HSE run on KScIn2Br6 (R3), R3 order with 70% unlike pairs finished: average volume per atom = 37.4 A^3/atom
r2SCAN+rVV10 run on C₁₀H₁₆N₂O₃S₄ (C2/c) finished: average volume per atom = 10.1 A^3/atom; vs experiment: volume = 11.05 Å³/atom (300 K, diffraction)
rVV10 run on CSe2 (Cmce), at 4 GPa finished: average volume per atom = 22.1 A^3/atom
r2SCAN+rVV10 run on Ga₃N₂As (R32) finished: average volume per atom = 20.4 A^3/atom
GGA-PBEsol run on YScCu₂O₄ (P3̄m1), -2.4% biaxial strain in the (0001) plane finished: average volume per atom = 13.4 A^3/atom
r2SCAN+D3(BJ) run on ordered GaSe₀.₅S₀.₅ (R3m), R3m order with 50% unlike pairs finished: average volume per atom = 23.1 A^3/atom
r²SCAN run on Pb₃Sn₃S₄Se₂ (C2/m) finished: average volume per atom = 26.6 A^3/atom
r²SCAN run on Ga₃Al₃Sb₂PAs₃ (Cm), +3% uniaxial strain along [100] finished: average volume per atom = 24.7 A^3/atom
rev-vdW-DF2 run on VCl3 (R-3) finished: average volume per atom = 21.8 A^3/atom; vs experiment: volume = 22.62 Å³/atom (diffraction)
PET-OMAD-S (machine-learned potential) run on TiSSe (Cc) finished: average volume per atom = 25.7 A^3/atom
rVV10 run on C₁₄H₄Cl₆N₄ (P1̄) finished: average volume per atom = 13.5 A^3/atom
SevenNet-l3i5 (machine-learned potential) run on CaCo2As2 (I4/mmm) finished: average volume per atom = 16.7 A^3/atom
MACE-MPA-0 (machine-learned potential) run on Bi₂Te₃O₁₀ (C2/c) (remark: doubtful: it relaxed to a cell whose proportions differ from the given one's by over 8%) finished: average volume per atom = 17.6 A^3/atom
PET-MAD-S 1.6 (machine-learned potential) run on Na₂CdSiSe₄ (I4̄2m) finished: average volume per atom = 28.0 A^3/atom
PET-MAD-S 1.6+D3(BJ) (machine-learned potential) run on Sc2H2FBr3 (P3m1) finished: average volume per atom = 16.7 A^3/atom
GGA-PBEsol run on Hg₄ZnSe₄Te (Imm2), -2% biaxial strain in the (001) plane finished: average volume per atom = 28.4 A^3/atom
LDA run on TiIrCu4 (F-43m), -1.2% biaxial strain in the (001) plane finished: average volume per atom = 11.8 A^3/atom
r²SCAN run on AlAsSSe3 (P1), +1.6% uniaxial strain along [010] finished: average volume per atom = 27.4 A^3/atom
HSE06+D3(BJ) run on Sc₂S₂Se (R3m) finished: average volume per atom = 20.9 A^3/atom
SevenNet-l3i5 (machine-learned potential) run on FeCo7 (P-6m2) finished: average volume per atom = 10.8 A^3/atom
GGA-PBEsol run on Ir2Ni4Sn2C (P4/mmm) finished: average volume per atom = 12.9 A^3/atom
CHGNet 0.3.0 (machine-learned potential) run on Ag₈Li (P3̄m1) finished: average volume per atom = 17.7 A^3/atom
PET-OMAD-S (machine-learned potential) run on NbW₂Pt₂Al₄ (C222), at 4 GPa finished: average volume per atom = 15.0 A^3/atom
rev-vdW-DF2 run on Hf3PtS7Se (P3m1) finished: average volume per atom = 21.4 A^3/atom
rVV10 run on C₆Br₈O₄ (P1̄), at 3 GPa finished: average volume per atom = 18.2 A^3/atom
r²SCAN run on Cs2NiF4 (I4/mmm) finished: average volume per atom = 18.4 A^3/atom
GGA-PBEsol run on ZnSc₄As₄S (R3m), -1% uniaxial strain along [11-20] finished: average volume per atom = 25.9 A^3/atom
r²SCAN run on Sc₆AlGaO (I4̄m2) finished: average volume per atom = 18.8 A^3/atom
BEEF-vdW run on AgHf₂N₃ (P3̄m1) finished: average volume per atom = 13.2 A^3/atom
HISS run on Sr₂TiOsO₆ (Fm3̄m) finished: average volume per atom = 11.8 A^3/atom
SevenNet-l3i5 (machine-learned potential) run on Ni₆Pd₂Sn₃Sb (Pmm2), +1% uniaxial strain along [001] finished: average volume per atom = 16.4 A^3/atom
r²SCAN run on ordered Ta₀.₇₅Nb₀.₂₅Ru (I4/mmm), -1.6% uniaxial strain along [110] finished: average volume per atom = 15.7 A^3/atom